First-principles data

formula	symmetry	system	functional	remark	highest optical phonon frequency at Γ [cm-1]	measured
2H-TaS2	P63/mmc	+3% uniaxial strain along [1-100], other dimensions held	r2SCAN+D3(BJ)	without LO-TO splitting	402	unstrained TaS2 (2H, P63/mmc): highest zone-centre phonon = 400 cm⁻¹ (Raman spectroscopy)
Ga2AlP2N	Imm2, no. 44	-	MACE-MPA-0 (machine-learned potential)	without LO-TO splitting	466	-